DFT results

We ran PET-OMat-S (machine-learned potential) on tetragonal CaWMnP2 (space group I-4m2) (remark: doubtful: it relaxed to a cell whose proportions differ from the given one's by over 8%) and found that its E_f is -0.59 eV per atom.
We ran HSE06 on orthorhombic rubidium ferrate (space group Cmcm) (moments aligned ferromagnetically) and found that its magnetic moment is 0.29 μB/atom.
We ran PBEsol on MgCd3SeTe3 (space group P3m1) and found that its reciprocal of the direction-averaged inverse hole effective mass is 0.221 m0, its G_VRH is 12.98 GPa, its polycrystalline Young's modulus (Hill) is 35.31 GPa, its elastic tensor component C11 is 60.54 GPa and its elastic tensor component C12 is 35.20 GPa.
When triclinic C4H5BrClN3 (space group P-1) is calculated with HLE17 (remark: doubtful), the reciprocal of the direction-averaged inverse hole effective mass is 2.380 m0.
We ran HSE06 on SiGe (space group P4322) and found that its theoretical band gap is 0.97 eV. As measured, Si0.5Ge0.5 (alloy, amorphous) has an optical gap of 1.45 eV (film, hydrogenated a-Si,Ge:H, about 50 at.% Ge, glow discharge, Tauc plot).
When tetragonal Al3MoRu2 (space group P4/mmm) (lattice fixed to that of Ti3MoRu2) is calculated with GAM, the elastic tensor component C33 is 217.7 GPa, the elastic tensor component C44 is 122.1 GPa, the Poisson's ratio (Voigt–Reuss–Hill average) is 0.255, the vL (polycrystal) is 6.004 km s⁻¹, the transverse acoustic velocity vT in polycrystalline form is 3.445 km s⁻¹ and the Debye characteristic temperature from elastic data is 461.9 K.
When trigonal Hf2MoSiC4 (space group P3m1) is calculated with r2SCAN, the E_f is -0.09 eV per atom.
When tetragonal SrLiZnAs2 (space group I-4m2) (lattice fixed to that of SrPdZnAs2) is calculated with PBEsol, the theoretical band gap is 0.00 eV.
We ran HSE12s on C6H14Se5 (space group C2) (at 3 GPa) and found that its theoretical band gap is 3.87 eV.
When Ir8Ni (space group I4/mmm) is calculated with HSE06, the mean atomic volume is 13.7 A^3/atom.
When Ti10Mn8FeNi (space group I4/mmm) is calculated with MACE-MPA-0 (machine-learned potential), the mean atomic volume is 13.2 A^3/atom.
We ran optB88-vdW on TiIr4Ge3 (space group I4/mmm) (remark: doubtful: it includes the strain energy of another functional's geometry) and found that its E_f is -0.18 eV per atom.
We ran SevenNet-0 (machine-learned potential) on Co3Ru4Cu5 (space group P3m1) and found that its minimum optical phonon frequency ω_min at the Γ point (imaginary modes negative) is 19.77 cm-1.
We ran r2SCAN on monoclinic NiRuGe2 (space group P21/m) and found that its density ρ is 9.240 g/cm3, its mean nearest-neighbor separation is 2.438 angstrom, its lattice parameter along the a axis is 5.026 angstrom, its b is 3.077 angstrom, its unit-cell edge length c is 7.090 angstrom and its β (conventional cell) is 90.96 deg.
When C4H20B4Cl2N2O6 (space group P-1) (+2.4% uniaxial strain along [010]) is calculated with LDA, the theoretical minimum direct band gap is 3.784 eV.
We ran r2SCAN on cubic TaIrCoCu (space group F-43m) (remark: without LO-TO splitting) and found that its maximum zone-center phonon frequency (no LO-TO splitting) is 219 cm-1.
We ran SOGGA11 on trigonal iron thiogallate (moments aligned ferromagnetically) (remark: doubtful: it includes the strain energy of another functional's geometry) and found that its E_f is -0.42 eV per atom.
When monoclinic Ca2Ti2SnO8 (space group C2/m) (ε_[001] = +3%, uniaxial) is calculated with LDA, the reciprocal of the direction-averaged inverse hole effective mass is 2.429 m0.
When orthorhombic Mg3Be2Se2Te3 (space group Imm2) is calculated with r2SCAN (remark: without LO-TO splitting), the maximum zone-center phonon frequency (no LO-TO splitting) is 479 cm-1.
We ran rVV10 on monoclinic C18H10I2N2 (space group P21/c) and found that its theoretical minimum direct band gap is 2.063 eV.
We ran r2SCAN+D3(BJ) on monoclinic C18H12N2Te2 (space group C2) and found that its theoretical band gap is 2.45 eV.
When triclinic BiSb3P4Se4 (space group P1) is calculated with MACE-MPA-0+D3(BJ) (machine-learned potential), the E_f is 0.00 eV per atom.
When Fe2Au3Ge (space group P63/mmc) is calculated with PBEsol+DMFT, the largest paramagnetic-state d-shell local moment at long times is 2.864 μB and the instantaneous d-shell moment (maximum over sites) is 2.925 μB.
When C28H18N2O2 (space group P21/c) (at 1.5 GPa) is calculated with MACE-MPA-0+D3(BJ) (machine-learned potential), the mean atomic volume is 9.1 A^3/atom. In experiments on C28H18N2O2 (P21/c) at ambient pressure, the volume is 9.75 Å³/atom (296 K, diffraction).
We ran MACE-MPA-0 (machine-learned potential) on orthorhombic PdAg2O (space group Cmcm) and found that its compression modulus is 79 GPa.
We ran HSE06 on monoclinic PdCo2Sn4 (space group C2/m) ((100) plane strained biaxially by -0.8%) and found that its mean atomic volume is 18.1 A^3/atom.
We ran HSE06 on Be2Zn2STe3 (space group Pmm2) (at 2 GPa) and found that its energy at which optical absorption first reaches 10 per micrometre is 3.866 eV, its reflectance at 589 nm is 20.79 %, its real refractive index (589 nm) is 2.676, its extinction coefficient k at 589 nm is 0.000, its real refractive index (193 nm) is 2.730 and its extinction coefficient k at 193 nm is 2.788.
When orthorhombic LiSb3O4Br2 (space group Amm2) is calculated with SevenNet-l3i5+D3(BJ) (machine-learned potential), the mean atomic volume is 17.2 A^3/atom.
We ran PET-OMat-S (machine-learned potential) on Hg3S2Te (space group Cc) (P1 order) and found that its transverse acoustic velocity vT in polycrystalline form is 1.391 km s⁻¹ and its Debye characteristic temperature from elastic data is 149.8 K.
When LaNiAl (space group P-62m) is calculated with vdW-DF3-opt2, the average DOS within approximately ±0.2 eV of the Fermi level is 0.727 states/eV per atom.
When monoclinic Ce2PdGe (space group P21/m) is calculated with MACE-MPA-0 (machine-learned potential), the compression modulus is 62 GPa.
We ran r2SCAN on tetragonal MoAg7 (space group I4/mmm) (remark: not the ground state) and found that its compression modulus is 100 GPa.